DFT results

* Ca$_2$In$_2$O$_5$ (#25): LDA computed electronic band gap 1.25 eV
* cubic BaTiO$_3$ (#221): GW (G0W0 from PBE) computed electronic band gap 3.10 eV; vs experiment: band gap = 3.41 eV (thermal gap from high-temperature equilibrium conductivity (above 600 C), conductivity minimum vs PO2)
* TiTaSiGe (Pmmm), -4.5% biaxial strain in the (001) plane: revTPSS computed electronic band gap 0.00 eV
* Pb$_3$Hf$_2$TiO$_9$ (#123), at 12 GPa: MS2 computed electronic band gap 1.93 eV
* Sr2HfZrO6 (I4/m), -1% biaxial strain in the (001) plane: GLLB-SC computed electronic band gap 6.95 eV
* NaCuH$_2$S$_2$ (#5): HSE03 computed electronic band gap 3.61 eV
* BaSrMg4Bi4 (P-3m1), -1.2% uniaxial strain along [1-100]: PBEsol computed electronic band gap 0.36 eV
* YGaAlN$_3$ (#44), at 4 GPa: PBE computed electronic band gap 1.44 eV
* ZrSSe (#156): HSE06 computed electronic band gap 1.08 eV; vs experiment: ZrSSe (alloy, P-3m1): band gap = 1.32 eV (optical absorption)
* Al$_3$P$_2$As (#156): PBE0@PBE computed electronic band gap 2.93 eV
* HfZrTaN3 (P3m1): SCAN computed electronic band gap 0.00 eV
* WMoTe4, sheet, +2% biaxial strain in its plane: LDA computed electronic band gap 1.00 eV